Computed values

crystal  symmetry  functional  remark  result  lab value
Cs4Ge(P2Se6)2  Pca21  optB88-vdW  -  length of lattice vector a 14.371 angstrom; b-axis length 7.555 angstrom; cell parameter along the c axis 24.777 angstrom  a = 14.327, b = 7.62, c = 24.63 Å (293 K, diffraction, on the paper's own axes)
B11 TiAg  P4/nmm  GGA-PBE  -  length of lattice vector a 2.920 angstrom; cell parameter along the c axis 8.208 angstrom  a = 4.11 Å (tP4)
MoF₅  C2/m  BEEF-vdW  -  length of lattice vector a 9.836 angstrom; b-axis length 14.536 angstrom; cell parameter along the c axis 5.355 angstrom; crystallographic angle β 93.73 degrees  a = 9.472, b = 14.12, c = 5.086 Å (single crystal, 100 K, single-crystal XRD, on the paper's own axes)
A15 Cr₃Ga  -  vdW-DF-cx  -  length of lattice vector a 4.544 angstrom  a = 4.645 Å (Cr3Si type)
half-Heusler TiCoSb  F-43m  r2SCAN+D4  -  length of lattice vector a 5.838 angstrom  a = 5.883 Å (C1b half-Heusler, X-ray powder diffraction)
Sr2SnS3F2  Pnma  r2SCAN+rVV10  -  length of lattice vector a 5.929 angstrom; b-axis length 18.817 angstrom; cell parameter along the c axis 5.922 angstrom  a = 5.936, b = 18.842, c = 5.949 Å (diffraction, on the paper's own axes)
Ba₄Ge₃S₉Cl₂  P6₃  B3LYP  -  length of lattice vector a 10.159 angstrom; cell parameter along the c axis 12.355 angstrom  a = 9.82, c = 12.054 Å (hexagonal)
Yb-211 (BaYb₂CuO₅)  -  HSE06+D3  -  length of lattice vector a 11.924 angstrom; b-axis length 5.551 angstrom; cell parameter along the c axis 6.980 angstrom  a = 12.065, b = 5.615, c = 7.057 Å (diffraction, on the paper's own axes)
monoclinic TlGaSe₂  -  PBE+D3  D3 may have made this false; it relaxed far from the starting structure  length of lattice vector a 10.856 angstrom; b-axis length 10.835 angstrom; cell parameter along the c axis 15.980 angstrom; crystallographic angle β 103.17 degrees  a = 10.772, b = 10.771, c = 15.636 Å (monoclinic layered, literature crystal structure, on the paper's own axes)
cubic Laves phase ZrCo₂  -  r2SCAN+rVV10  -  length of lattice vector a 6.922 angstrom  a = 6.96 Å (polycrystal, X-ray diffraction at room temperature)
GdRh₂  Fd3̄m  optB88-vdW  -  length of lattice vector a 7.560 angstrom  a = 7.514 Å (C15 Cu2Mg type)
layered perovskite La₂Ti₂O₇  P2₁  r²SCAN  -  length of lattice vector a 7.798 angstrom; b-axis length 5.577 angstrom; cell parameter along the c axis 13.094 angstrom; crystallographic angle β 98.59 degrees  a = 7.81, b = 5.55, c = 13.02 Å (X-ray diffraction, on the paper's own axes)
Ce₆Si₄S₁₇  P1̄  r2SCAN+D4  -  length of lattice vector a 8.960 angstrom; b-axis length 9.995 angstrom; cell parameter along the c axis 14.311 angstrom; unit-cell parameter α 82.17 degrees; crystallographic angle β 86.99 degrees; γ 89.40 degrees  -
cubic Laves phase LaRh₂  -  PBE+D3  -  length of lattice vector a 7.605 angstrom  a = 7.646 Å (C15, X-ray diffraction)
KAl3(SO4)2(OH)6  R-3m  B3LYP  -  length of lattice vector a 7.038 angstrom; cell parameter along the c axis 17.820 angstrom  a = 6.97, c = 17.39 Å (alunite)
Sr₃Cu₂Sc₂O₅S₂  I4/mmm  r2SCAN0  -  length of lattice vector a 4.057 angstrom; cell parameter along the c axis 25.915 angstrom  a = 4.07, c = 26.02 Å (powder X-ray diffraction)
hcp Zn  -  r²SCAN  -  length of lattice vector a 2.623 angstrom; cell parameter along the c axis 4.812 angstrom  a = 2.66, c = 4.94 Å (hexagonal)
L12 FeNi₃  -  rev-vdW-DF2  -  length of lattice vector a 3.519 angstrom  a = 3.552 Å (Cu3Au (L1_2) type, ordered state)
CdI2-type FeI₂  -  PBE+D3  D3 may have made this false  length of lattice vector a 3.964 angstrom; cell parameter along the c axis 6.599 angstrom  a = 4.04, c = 6.75 Å (CdI2 type)
chalcostibite CuSbS₂  -  optB88-vdW  -  length of lattice vector a 6.138 angstrom; b-axis length 3.833 angstrom; cell parameter along the c axis 14.550 angstrom  a = 6.018, b = 3.796, c = 14.495 Å (diffraction, on the paper's own axes)
perovskite KZnF₃  Pm3̄m  MS2  -  length of lattice vector a 4.047 angstrom  a = 4.056 Å (cubic perovskite)
Ta₃N₅  Cmcm  DFT-LDA  -  length of lattice vector a 3.852 angstrom; b-axis length 10.156 angstrom; cell parameter along the c axis 10.173 angstrom  a = 3.893, b = 10.264, c = 10.264 Å (diffraction, on the paper's own axes)
YbVO₄  I4₁/amd  HSEsol  -  length of lattice vector a 6.993 angstrom; cell parameter along the c axis 6.170 angstrom  a = 7.034, c = 6.243 Å (tetragonal)
δ-Er₂S₃  -  r2SCAN0  -  length of lattice vector a 10.061 angstrom; b-axis length 3.972 angstrom; cell parameter along the c axis 17.450 angstrom; crystallographic angle β 98.65 degrees  -